Crystal & Symmetry & Theory & Heat of formation [eV/atom] & measured \\
\hline
Al2Y & I4/mmm, tetragonal & r2SCAN meta-GGA & -0.3 & Al2Y (Fd-3m): formation enthalpy = -160 kJ/mol, or -0.554 eV per atom (give or take 0.026, at 298 K, by high-temperature Calvet calorimetry) \\
BFe2 & C2/m, monoclinic & DFT (PBEsol) & -0.3 & BFe2 (I4/mcm): formation enthalpy = -66.9 kJ/mol, or -0.231 eV per atom (at 298 K) \\